First-principles data

HSE06 gives Na3SbS4 in I-43m a V/N of 23 A^3/atom. As measured, Na3SbS4 (P-421c) has a volume of 23.39 Å³/atom (diffraction).
r2SCAN+SOC gives La2SbSe in C2/m a V/N of 32 A^3/atom.
r2SCAN predicts that TaPd₂ in Immm, no. 71 has a V/N of 16 A^3/atom. As measured, it has a volume of 15.36 Å³/atom (diffraction).
PBEsol predicts that IrPtSn₄ in P4/mmm, no. 123 has a V/N of 22 A^3/atom.
rev-vdW-DF2 gives germanium diselenide in R-3m, no. 166 a V/N of 23 A^3/atom.
r2SCAN gives CuAg₂C₃N₃S₃ in Cm, no. 8 (biaxial ε∥ = +3.6%, (001) plane) a V/N of 22 A^3/atom.
r2SCAN+rVV10 predicts that AlSiS in R-3m, no. 166 has a V/N of 21 A^3/atom.
LDA predicts that Pb2ZnO2BrCl in Cm has a V/N of 19 A^3/atom.
LDA predicts that InGaScAsS3 in Cm has a V/N of 25 A^3/atom.
PBEsol predicts that Ca2SeTe in P4/mmm has a V/N of 28 A^3/atom.
r2SCAN gives TaAg₂ in Cmcm, no. 63 a V/N of 17 A^3/atom.
rVV10 gives ZrWS₃Te in P3m1, no. 156 a V/N of 23 A^3/atom.
HSE06 gives In4N2PAs in P3m1 a V/N of 21 A^3/atom.
PBEsol predicts that Pd₄Sn in P2/m, no. 10 has a V/N of 17 A^3/atom.
PBEsol gives Be₄Te₃O in Amm2, no. 38 a V/N of 19 A^3/atom.
LDA predicts that CsNaMg₂P₂ in P4mm, no. 99 has a V/N of 25 A^3/atom.
MACE-MPA-0 (machine-learned potential) predicts that Ti₄PN₂S in P-6m2, no. 187 has a V/N of 12 A^3/atom.
r2SCAN gives diantimony trioxide in Pccn, no. 56 a V/N of 17 A^3/atom. In experiments on Sb2O3 (Pccn), the volume is 16.50 Å³/atom (diffraction).
HISS predicts that CdHg₆S₇ in R3m, no. 160 has a V/N of 25 A^3/atom.
PBEsol gives PbZn₄Se₃Te₂ in R3m, no. 160 a V/N of 27 A^3/atom.
r2SCAN gives ZrCrN in P4/nmm, no. 129 a V/N of 12 A^3/atom.
BEEF-vdW gives In₃NPAs in Cm, no. 8 a V/N of 24 A^3/atom.
MACE-MPA-0 (machine-learned potential) gives PtAu2Zn in I-4m2 a V/N of 16 A^3/atom.
MS1 gives GaAl₃N₂Sb₂ in P3m1, no. 156 (remark: doubtful: it relaxed to a cell whose proportions differ from the given one's by over 8%) a V/N of 17 A^3/atom.
vdW-DF-cx predicts that Ti₂HfNi in P4/mmm, no. 123 has a V/N of 16 A^3/atom.
r2SCAN predicts that Ca₄TaNbN₆ in C2, no. 5 has a V/N of 15 A^3/atom.
HSE06 gives CaZnGe₂ in R-3m, no. 166 a V/N of 22 A^3/atom.
PBEsol gives fergusonite lutetium niobate in C2/c, no. 15 a V/N of 12 A^3/atom.
PET-OMat-S (machine-learned potential) predicts that Sb₄SeTe₅ in C2/m, no. 12 has a V/N of 34 A^3/atom.
PET-MAD-S 1.6 (machine-learned potential) predicts that ScInGaN₃ in P3m1, no. 156 (under 6 GPa pressure) has a V/N of 11 A^3/atom.
r2SCAN gives tungsten diarsenide in C2/m, no. 12 (uniaxial strain ∥ [010]: +3%) a V/N of 17 A^3/atom.
PET-OMat-S+D3(BJ) (machine-learned potential) predicts that InGa₃N₄ in Pmm2, no. 25 (under 16 GPa pressure) has a V/N of 11 A^3/atom.